DFT results

PBEsol run on SrHgO2 [R-3m] finished: atomic volume = 19.9 Å³ per atom [experiment: SrHgO2 (P3221): volume 20.14 Å³/atom (diffraction)]